Computed values

formula  space group  system  method  result  measured
FeP4  P21/c  -  PBE, averaged at 300 K  ⟨m_h*⟩ 0.81 m_0  -
Li10Zn4O9  P42/nmc  -  r²SCAN  calculated density 3.65 g cm⁻³; energy relative to competing phases -5 meV atom⁻¹; cohesion energy 3.94 eV atom⁻¹  -
HgRbScSe3  Cmcm, no. 63  -  r2SCAN+rVV10  formation enthalpy -1.29 eV atom⁻¹  -
CaMgP2O7  C2  -  r²SCAN  magnetic moment 0.00 μB per atom  -
I2Pb3Te2  C2/m, no. 12  -  r2SCAN+rVV10  static k value 46.1  -
H4SrZn  I41/a, no. 88  -  r²SCAN  magnetic moment 0.00 μB per atom  -
AlF4Tl  P4/mmm, no. 123  -  r2SCAN+rVV10  magnetic moment 0.00 μB per atom  -
rock-salt CrN  -  -  r²SCAN  volume per atom 8.9 Å³/atom  volume 8.92 Å³/atom (diffraction)
Al2O7Si2  P-31m, no. 162  -  HSE06  static k value 5.7  -
CsCu3S3  P-62m, no. 189  wavelength: 633, thickness: 10  PBE, from the optical spectrum  free-carrier plasma energy 3.31 eV  -
Cs6InPb8  R-3  -  r2SCAN+rVV10  magnetic moment 0.00 μB per atom  -
BaAg2Bi2  P4/nmm  -  r²SCAN  degree of current spin polarization (negative when minority-spin dominated) 0.0 %; minimum plasma energy ħω_p over all directions 1.56 eV; largest principal value of the plasma frequency tensor 4.70 eV; resistivity × mean free path (ρλ) 25.6 10⁻¹⁶ Ω m²; resistivity × electron MFP, best axis 18.4 10⁻¹⁶ Ω m²; ρλ figure of merit along the least favorable axis 118.4 10⁻¹⁶ Ω m²  -
Li2Pd  I4/mmm, no. 139  -  PBEsol  volume per atom 13.7 Å³/atom  Li2Pd (P6/mmm): volume 14.02 Å³/atom (diffraction)
TaMo2SbS6  C2/m  -  optB86b-vdW  calculated density 5.75 g cm⁻³; energy relative to competing phases 13 meV atom⁻¹; DOS at the Fermi level 0.04 per eV per atom  -
Au5Ba  P6/mmm, no. 191  -  r²SCAN  magnetic moment 0.00 μB per atom  -
antiperovskite FLi3Se  -  -  r2SCAN+rVV10  volume per atom 12.3 Å³/atom  -
Tl3Sb  I4/mmm  -  r²SCAN  volume per atom 30.5 Å³/atom  -
GeI5In  P4/n, no. 85  -  r2SCAN+rVV10  volume per atom 40.4 Å³/atom  -
CuLi3N2Sr  Imma, no. 74  -  r²SCAN  computed VBM–CBM gap 0.32 eV  -
ordered Hf0.5Zr0.5Tc  Fm-3m, no. 225  -  linear response in r2SCAN  electron-phonon coupling constant λ 0.39  -
MgP2Sn  P-4m2, no. 115  -  at 0 K, r2SCAN  largest clamped electro-optic coefficient 1.28 pm/V; max. n³r^S 32.2 pm/V; maximum clamped electro-optic figure of merit n³r/ε (ε along the field) 3.09 pm/V  -
O4Rb2Te  Fd-3m, no. 227  -  r²SCAN  formation enthalpy -1.46 eV atom⁻¹  -
ordered Mg0.5Zn0.5As2  F222, no. 22  -  r²SCAN  r2SCAN-calculated ε_inf 11.10  -
Sb2ScY  R-3m, no. 166  -  phonons alone in r2SCAN, at 300 K  electron mean free path λ at 300 K (r2SCAN) 31.9 nm  -
Au3In2  P-3m1, no. 164  -  r2SCAN+rVV10  computed VBM–CBM gap 0.00 eV  -
AsO6Sb3  P21, no. 4  window: 120 400  r2SCAN+rVV10  wavenumber of the most intense Raman band in the 120–400 cm⁻¹ region 368 cm-1; absolute Raman efficiency of the dominant line in the 120–400 cm⁻¹ window 519.6 10⁻⁹ per cm and steradian; total Raman efficiency S_tot in the 120–400 cm⁻¹ window without LO lines 1258.4 10⁻⁹ per cm and steradian; Raman area ratio A_peak/A_total (strongest peak within 120–400 cm⁻¹ over full spectrum) 21 %; ω_max(Γ) without LO-TO splitting 810 cm-1  -
B2F7K  C2, no. 5  -  r²SCAN  magnetic moment 0.00 μB per atom  -
B2O6RhSc  R-3, no. 148  -  r2SCAN+rVV10  volume per atom 9.5 Å³/atom  -
SO3  P21/c  -  r2SCAN+rVV10  formation enthalpy -1.16 eV atom⁻¹  formation enthalpy -454.51 kJ/mol (beta)
Ga2Lu  P6/mmm, no. 191  -  r²SCAN  volume per atom 19.6 Å³/atom  -
Au2InLi4Sn  P-4m2, no. 115  pH: 7  a Pourbaix diagram (r2SCAN, with tabulated energies of ions and oxides)  Pourbaix decomposition energy at pH 7 and 1.23 V 2.79 eV atom⁻¹; fraction of non-O, non-H atoms dissolved or released as gas at pH 7 and 1.23 V 50 %; Pilling–Bedworth ratio for the O-containing solids formed at pH 7 and 1.23 V 0.7  -
AgBiCa  P63mc, no. 186  -  r²SCAN  formation enthalpy -0.65 eV atom⁻¹  -